Q: What does PBEsol give for Hg₂ZnSe₃ (Cm)?
A: The cell volume per atom is 26.6 Å3/atom.

Task: estimate the AM05 result for Ag₂SbOF₅ (Imm2).
Answer: cell volume per atom 19.6 Å3/atom

Task: estimate the PBEsol result for TaNb₃RuN₅ (P3m1).
Answer: cell volume per atom 10.6 Å3/atom

Q: What does PET-OMAD-S (machine-learned potential) give for Ag₂CuTaTe₄ (P-42m)?
A: The enthalpy of formation is -0.17 eV atom⁻¹.

Task: estimate the SevenNet-0 (machine-learned potential) result for CdTlP3O6 (R3) (remark: without LO-TO splitting).
Answer: highest-frequency Γ mode without LO–TO splitting 957 cm-1

Q: What does HSE06 give for NaMoTl₂F₆ (Fm-3m) (+1% (111) biaxial strain)?
A: The unit-cell parameter a is 8.743 Å, the density is 6.380 g cm⁻³, the mean NN distance is 2.283 Å, the shortest Na–X distance (X in the first shell) is 2.316 Å, the first-shell Na bond distance (max.) is 2.316 Å and the relative change in the (111) interplanar spacing is -0.973 %.
In experiments on unstrained NaMoTl2F6 (Fm-3m), a = 8.649 Å (diffraction). In experiments on unstrained NaMoTl2F6 (elpasolite, Fm-3m), the density is 6.45 g/cm³ (powder).

Q: What does PBEsol give for LaRuIrB₂ (I-4m2) (in the LaRuCoB₂ lattice)?
A: The out-of-plane (c-axis) ρλ product is 12.76 10⁻¹⁶ Ω m².

Task: estimate the LDA result for chalcopyrite CuBSe₂ (-3% (100) biaxial strain).
Answer: ΔE vs. the undeformed cell 14.80 meV per atom and mean in-plane stress (negative in compression) -4.939 GPa

Q: What does r²SCAN+rVV10 give for Pt₃NbSe₂Te₆ (P3m1)?
A: The enthalpy of formation is -0.18 eV atom⁻¹.

Q: What does r²SCAN+SOC give for Ti₃Pt₄ (I4/mmm) (+1.6% uniaxial deformation along [100])?
A: The DOS near EF (about ±0.2 eV) is 0.712 states/eV per atom.

Q: What does PBEsol give for BaCoRhGe₂ (I-4m2)?
A: The calculated energy gap is 0.00 eV.

Task: estimate the PBEsol result for BaMgSbH (P3m1).
Answer: bulk modulus K 36 GPa